- GeS3Sn (space group P2_1/m, no. 11): r²SCAN+rVV10 V/N 24.1 A^3/atom [observed: GeS3Sn (P21/c): volume 24.47 Å³/atom (diffraction)]
- BeMgN4SiZr (space group Pc, no. 7): r2SCAN meta-GGA shear modulus 71 GPa, Young's modulus E 186 GPa
- CoZnZr3 (space group P4mm, no. 99): r2SCAN meta-GGA V/N 18.7 A^3/atom
- O2Sr (space group Pa-3, no. 205): r2SCAN meta-GGA calculated band gap 3.67 eV
- AlMoNbO7 (space group Pnma, no. 62): r²SCAN+rVV10 net magnetization 0.00 μB per atom
- Li5Ni6O9 (space group P1, no. 1): r²SCAN+U calculated band gap 0.35 eV
- Ga2O (space group P21/c): r2SCAN meta-GGA crystal density 5.39 g/cm3, decomposition energy (negative if stable) 45 meV/atom, atomization energy per atom 3.97 eV/atom, electronic density of states at the Fermi level N(E_F) 0.10 per eV per atom [observed: Ga2O (phase not stated): density 4.77 g/cm³]
- α-CF4: G0W0@r²SCAN calculated difference between the direct and fundamental G0W0 band gaps without excitonic effects 0.06 eV